Simulation summary

With PBEsol+D3(BJ), we obtain for ordered In0.5Ga0.5P in P3m1 a calculated band gap of 0.72 eV. As measured, In0.5Ga0.5P (alloy, F-43m) has a band gap of 1.9 eV (295 K).
Calculations on hexagonal lanthanum chloride (external pressure of 6 GPa) with PBE0@PBE yield a calculated band gap of 7.48 eV. Experiment gives LaCl3 (P63/m) at ambient pressure an optical gap of 6.53 eV (10 K, luminescence excitation spectrum).
Calculations on HfSiC2 in P3m1 with HSE06 yield a calculated band gap of 1.30 eV.
Calculations on CsRbPtCl6 in F-43m (external pressure of 4 GPa) with HSE06@PBE yield a calculated band gap of 2.92 eV.